Calculated properties

Compound; Space group; Theory; Remark; Result; lab value
Ba2GeS4; Ama2; r2SCAN-L; -; volume 28.9 Å³ per atom; Ba2GeS4 (Pnma): volume 26.92 Å³/atom (diffraction)
NaY2AgSe4; P2/m; r2SCAN; without LO-TO splitting; highest zone-center phonon 218 cm⁻¹; -